formula & space group & system & theory & volume [Å³ per atom] & observed \\
\hline
AuPbSb & F-43m & - & OFR2 & 26.7 & - \\
Cr2Cu5Ni & I4/mmm & - & DFT-r2SCAN & 12.2 & - \\
Ag$_2$AsOF$_5$ & Imm2 & -2% biaxial strain parallel to (001) & DFT-r2SCAN & 16.6 & - \\
LiLuF4 & I41/a & - & DFT-PBEsol & 11.5 & - \\
Mo & - & uniaxially strained by +2.4% along [001] & DFT-r2SCAN & 15.9 & unstrained Mo (Im-3m): volume = 15.58 Å³/atom (diffraction) \\
CuAuSn8 & C222 & -0.8% biaxial strain in the (010) plane & SevenNet-l3i5 (machine-learned potential) & 25.3 & - \\
AuRuTi$_4$ & P4/mmm & uniaxially strained by +1.2% along [001] & MS-PBEl & 16.2 & - \\
MoRhO$_5$ & Amm2 & pressure: 2 GPa & DFT-r2SCAN & 12.7 & - \\
Ir$_4$La$_2$GeSi$_3$ & P-4m2 & -1.2% biaxial strain parallel to (001) & PET-OMat-S (machine-learned potential) & 17.8 & - \\
Pt2AgNiSi4 & Pm & +3% biaxial strain in the (001) plane & DFT-r2SCAN & 15.2 & - \\
UO2H2 & R-3m & - & SevenNet-l3i5+D3(BJ) (machine-learned potential) & 16.0 & - \\
Sn$_2$CdCa$_4$ & R-3m & pressure: 2 GPa & DFT-r2SCAN & 29.9 & - \\
Ir$_4$NbMg$_3$ & P4/mmm & - & DFT-r2SCAN & 15.0 & - \\
SnInCuCo$_3$ & P3m1 & - & r2SCAN-L & 13.6 & - \\
Co$_2$B & I4/mcm & - & DFT-HSE06 & 8.7 & volume = 8.85 Å³/atom (diffraction) \\
AuFeSb$_4$ & P2/m & +3% biaxial strain parallel to (001) & WC & 23.8 & - \\